Formula	Symmetry	System	Functional	Remark	Result	measured
orthorhombic YCu₃Al₂	Cmmm, no. 65	-	rSCAN	doubtful: it includes the strain energy of another functional's geometry	energy of formation -0.45 eV per atom	-
tetragonal Rb₂SBr₄	I4/mmm, no. 139	-	r²SCAN	-	calculated band gap 2.10 eV	-
SrMg2Hg2	I4/mmm	+1.6% biaxial strain in the (100) plane	HISS	doubtful: the k-mesh, or the interpolation on it, may be too coarse	density of states within about 0.2 eV of the Fermi level 0.492 states/eV per atom; energy relative to the unstrained cell 3.407 meV/atom; mean in-plane stress, positive in tension 1.144 GPa	-
rhombohedral Nb₂GaC	R3m, no. 160	-	r²SCAN	-	volume 14.4 Å³ per atom	-
tetragonal Sc₃MoCo₄	P4/mmm, no. 123	-	BEEF-vdW	-	density of states within about 0.2 eV of the Fermi level 0.586 states/eV per atom; spin polarisation near the Fermi level 54.51 %; largest spin moment on one atom 1.287 μB	-
monoclinic MnCoPd₂Ni₂	P2/m, no. 10	-	HISS	doubtful: the cell isn't fully relaxed	volume 13.8 Å³ per atom	-
monoclinic InZnI₃	C2/m, no. 12	-	TM	doubtful: it includes the strain energy of another functional's geometry	energy of formation -0.64 eV per atom	-
tetragonal Ti₅Mo₃	P4/mmm, no. 123	uniaxially strained by -1.5% along [001]	r²SCAN	-	lattice constant a 3.239 Å; lattice constant c 12.35 Å; density 6.756 g/cm³; mean distance to the nearest neighbour 2.684 Å; shortest distance from Ti to its first shell of neighbours 2.646 Å; longest distance from Ti to its first shell of neighbours 3.255 Å	-
tetragonal YbFeIn₅	P4/mmm, no. 123	-	PBEsol+SOC	not the ground state; 4f levels left out	calculated band gap 0.00 eV	-
Mo4AlSn	I422	-	HSE06	-	density of states within about 0.2 eV of the Fermi level 0.637 states/eV per atom; elastic constant C11 186.1 GPa; elastic constant C12 235.1 GPa; elastic constant C13 111.9 GPa; elastic constant C33 330.8 GPa; elastic constant C44 59.03 GPa	-
cubic Nb₄CuTe₈	F-43m, no. 216	in the unit cell of V₄CuTe₈	PBEsol	-	density of states within about 0.4 eV of the Fermi level 0.736 states/eV per atom; shear modulus (Hill average) 25.55 GPa; Young's modulus (Hill average) 70.51 GPa; elastic constant C11 128.4 GPa; elastic constant C12 82.12 GPa; elastic constant C44 27.32 GPa	-
In4N2AsSb	P-4m2	+1.5% uniaxial strain along [100], other dimensions held	r²SCAN	-	mean distance to the nearest neighbour 2.371 Å; shortest distance from As to its first shell of neighbours 2.585 Å; longest distance from As to its first shell of neighbours 2.588 Å	-
tetragonal Ba₂FeTaO₆	P4/mmm, no. 123	ordered P4/mmm structure with 33% unlike-atom pairs	PBEsol+DMFT	-	largest lasting moment of a d shell in the paramagnet 4.646 μB; largest instantaneous moment of a d shell 4.681 μB	-
CdSnO3	R32	-	PBEsol	-	lowest optical phonon at the zone centre (negative if imaginary) 80.16 cm⁻¹	-
monoclinic Co₄Pt₅Ni	P2/m, no. 10	-	PET-OMat-S (machine-learned potential)	-	energy of formation -0.10 eV per atom	-
cubic DyPtPb	F-43m, no. 216	-	MACE-MPA-0 (machine-learned potential)	not the ground state	bulk modulus 67 GPa	-
monoclinic H₂HgF₄	C2/m, no. 12	-	SCAN0	-	calculated smallest direct gap 6.056 eV	-
SrSiTaVO8	P3	-	PBEsol	-	energy of formation -2.74 eV per atom	-
trigonal LuScTe₂	P-3m1, no. 164	in the unit cell of LuScSe₂	PBEsol	-	mean distance to the nearest neighbour 2.717 Å; mean distance from the Te site to its 6 nearest neighbours 2.744 Å	-
tetragonal Al₂GeS	I-42d, no. 122	under 4 GPa pressure	PBEsol	-	shear modulus (Hill average) 31.73 GPa; Young's modulus (Hill average) 84.41 GPa; elastic constant C11 105.5 GPa; elastic constant C12 73.98 GPa; elastic constant C13 67.64 GPa	-
orthorhombic Hf₄TiMo	Amm2, no. 38	-	PET-OMat-S (machine-learned potential)	-	bulk modulus 107 GPa	-
monoclinic Se	C2/m, no. 12	-	LDA	-	volume 25.2 Å³ per atom	Se (P21/c): volume = 29.25 Å³/atom (150 K, diffraction)
tarbuttite (HZn₂PO₅)	-	-	PBEsol+D3	-	hole mass (harmonic mean over directions) 2.977 m_e	-
monoclinic Ge₂SnTe₄	C2/m, no. 12	-	HSE06	doubtful: it includes the strain energy of another functional's geometry	energy of formation -0.06 eV per atom	-